CeB4O8H2Cl (Cc) by r2SCAN+U => magnetic moment 0.06 μ_B/atom
FeAlB2O6 (R-3) by r2SCAN+U => magnetic moment 0.00 μ_B/atom
inverse Heusler CoFe2Ge by r2SCAN => magnetic moment 1.47 μ_B/atom [measured: saturation moment per atom 1.35 μB (polycrystal, 5 K, SQUID magnetometry at 5 T)]
Gd2Si2O7 (P21/c) by r2SCAN => magnetic moment 0.00 μ_B/atom